Computed values

RPBE run on BaFeF4 (space group Cmc21) finished: static ε_r = 16.3
r²SCAN+D3 run on hexagonal TaMn2 (space group P6_3/mmc) finished: atomic volume = 14.0 A^3/atom [expt.: volume 13.26 Å³/atom (diffraction)]
HSE06+D3 run on c-zirconium(IV) nitride (space group I-43d) finished: formation enthalpy = -1.80 eV atom⁻¹
HSE06 run on HgIn2Te4 (space group I-42m), on the r2SCAN+rVV10 structure finished: calculated E_gap = 1.20 eV [expt.: band gap 0.9 eV (defect stannite, single crystal, 300 K, direct, E perpendicular to c, electroreflectance)]
OFR2 run on cubic gold (space group Fm-3m) finished: C33 = 181 GPa, C44 = 27.9 GPa, C66 = 27.9 GPa [expt.: C44 42.4 GPa (cubic, 298 K)]
r²SCAN0 run on monoclinic LuCd4O(BO3)3 (space group Cm) finished: length of lattice vector a = 7.876 Å, b = 15.639 Å, c = 3.432 Å, β angle = 99.80 degrees
HSE06+D3 run on hexagonal Laves phase CaMg2 finished: formation enthalpy = -0.12 eV atom⁻¹ [expt.: formation enthalpy -40.2 kJ/mol, or -0.139 eV/atom (Laves phase, 298 K, Sn solution calorimetry)]
PBEsol run on monoclinic Rb4Ge(P2S6)2 (space group C2/c) finished: length of lattice vector a = 12.227 Å, b = 8.101 Å, c = 23.580 Å, β angle = 100.38 degrees